crystal & space group & lab value & functional & V spin moment [μ_B] \\
\hline
tetragonal VMoO$_{5}$ & P4/n & ordered moment = 0.41 μB (for V, 2 K, neutron powder diffraction) & AM05 & 0.40 \\
Ru2VSi & Fm-3m & - & HSE06+D3 & 1.02 \\